Simulation summary

- Y2Au3Si (Pmm2, No. 25), +1.5% (100) biaxial strain: HSE06 DOS within ~0.2 eV of EF 0.318 states/eV per atom
- CrTa4ZrB6 (P2/m): r2SCAN+rVV10 atomic volume 12 A^3/atom
- Sc4Sb3Se (Pmm2, No. 25): r2SCAN DOS within ~0.2 eV of EF 0.400 states/eV per atom
- AuPF6 (C2/c): SevenNet-0 (machine-learned potential) (remark: doubtful: it relaxed to a cell whose proportions differ from the given one's by over 8%) energy per atom referenced to the Fm-3m structure -77.80 meV per atom
- Zn4O3S (I-42m, No. 121), uniaxial strain ε = -0.8% along [110]: HSE06 mean lateral strain ε_lat 0.361 %
- HfZrPt2AlBi (I-4, No. 82), uniaxial strain ε = -1% along [001]: PBEsol CBM effective mass 0.68 m₀
- AuAg2Te2 (C2/m), +1.2% biaxial strain in the (010) plane: PBEsol DOS within ~0.2 eV of EF 0.284 states/eV per atom, total energy per atom referenced to zero strain 0.358 meV per atom, average in-plane stress (σxx + σyy)/2 (tensile > 0) 0.114 GPa
- YSc3In2N6 (Amm2, No. 38): r2SCAN atomic volume 12 A^3/atom
- SrAg2Pd (Cmcm): PBEsol DOS within ~0.2 eV of EF 0.331 states/eV per atom
- PbZrO3 (R-3), +1% uniaxial strain along [0001]: SevenNet-0 (machine-learned potential) atomic volume 18 A^3/atom; vs measured: unstrained PbZrO3 (Pbam): volume 14.27 Å³/atom (100 K, diffraction)
- CH7Ga3O (P-1), -2.4% biaxial strain in the (010) plane: rVV10 unit-cell parameter a 6.309 angstrom, b-axis length 7.086 angstrom, unit-cell edge length c 8.379 angstrom, density ρ 2.356 g/cm^3, mean distance to the closest neighbouring atom 1.505 angstrom, minimum distance from Ga to its nearest neighbors 1.551 angstrom
- BeZnSn2As4 (I-4, No. 82): PBEsol calculated band gap 0.4 eV